DFT results

Formula	Symmetry	experiment	Theory	Theoretical bandgap energy [eV]
SrLiSb	F-43m	-	r²SCAN	2.0
Be2ZnN2	Amm2	-	HSE06	3.5
NaMn2SbTe	I41md	-	r²SCAN	0.7
Li2BeSiO4	I-4	-	HSE06	8.2
ZnLiBO3	Cc	-	r²SCAN	4.4
CdNa2O2	Iba2	-	DD-r2SCANH with spin-orbit coupling	3.4
K4Hf5O12	P-3m1	-	an optimally tuned hybrid with spin-orbit coupling	5.8
HBO	R32	-	HSE06	7.0
Bi2ThSe5	P-3m1	-	HSE06	1.2
CsMgSb	P213	-	r²SCAN	1.4
InLuCs2Cl6	Fm-3m	-	HSE06	4.2
Ga2Ir3Nb3As	I-4m2	-	r²SCAN	0.0
CuYTe2	P3m1	CuYTe2 (low-temperature trigonal, P-3m1): band gap = 0.6 eV (ceramic)	HSE06	1.1
Cr3Sc5Lu2N10	C2	-	HSE06+D3	1.5
TaAc2LiO6	R-3	-	r²SCAN	4.8
ScCaSi	I4/mmm	-	r²SCAN	0.0